Computed values

InV2SbO6 [P1] by PBE+U => lattice constant a 5.431 Å, lattice constant b 5.435 Å, lattice constant c 5.733 Å
MgBaGe [F-43m] by DFT-r2SCAN => volume 33.1 Å³ per atom [expt.: MgBaGe (P4/nmm): volume 28.42 Å³/atom (diffraction)]
VZr2N3 [I4/mmm] by MACE-MPA-0 (machine-learned potential) => bulk modulus 238 GPa
CaSr2F6 [Immm] by DFT-PBEsol => formation energy -3.95 eV per atom
AlGaAs2 [P3m1], -1.6% biaxial strain in the (0001) plane by DFT-PBEsol => strain normal to the (0001) plane 0.762 %
collapsed tetragonal CaFe2As2 [I4/mmm], -0.8% biaxial strain in the (110) plane by TPSS => computed band gap 0.00 eV
AlMnGd2O6 [R-3], at 8 GPa by DFT-PBE (remark: doubtful) => density of states within about 0.2 eV of the Fermi level 0.402 states/eV per atom, spin polarisation near the Fermi level 77.13 %
W2TeO9 [Cmmm] by DFT-PBE (remark: doubtful) => mean electron effective mass 0.27 electron masses
MoWTi2C4 [C2/m] by DFT-r2SCAN => shortest distance from Ti to its first shell of neighbours 2.158 Å, longest distance from Ti to its first shell of neighbours 2.170 Å
TaTiGeSi3 [C222] by DFT-PBEsol => density of states within about 0.4 eV of the Fermi level 0.287 states/eV per atom
W2CsO6 [Fd-3m] by DFT (LDA) (remark: doubtful) => density of states within about 0.4 eV of the Fermi level 0.505 states/eV per atom
CoMn [Pm-3m] by vdW-DF-cx => bulk modulus 214 GPa
Hf3Si3N8 [R-3m] by rev-vdW-DF2 => computed smallest direct gap 1.859 eV
CuCo [P-6m2], -1% uniaxial strain along [11-20] by MEAM (force field) => volume 11.6 Å³ per atom
cubic TiSrO3 [Pm-3m] by DFT-r2SCAN => lowest optical phonon at the zone centre (negative if imaginary) -83.04 cm⁻¹
SnSe, 2D slab, +2% biaxial strain in its plane by DFT-PBE (remark: doubtful: the k-points may have missed a band edge, or a crossing of bands) => ionization potential 4.40 eV